- Mn₂CoSn in F4̄3m: r²SCAN magnetic moment 2.1 μB per atom; vs experimental value: saturation moment per atom = 0.745 μB (polycrystal, 5 K, SQUID)
- Sn₃Se in Pmm2: GGA-PBEsol formation energy -0.2 eV per atom